Computed values

| crystal | space group | functional | volume [A^3/atom] | expt. |
|---|---|---|---|---|
| K$_{3}$SbO$_{4}$ | P2/c | DFT-r2SCAN | 16 | - |
| Sn$_{2}$CuPtLa | P4/nmm | DFT-r2SCAN | 22 | - |
| HfN | P6$_{3}$/mmc | DFT-PBEsol | 11 | HfN (Fm-3m): volume 11.53 Å³/atom (diffraction) |
| Ca3SbN | Pm-3m | DFT-r2SCAN | 23 | volume 22.87 Å³/atom (diffraction) |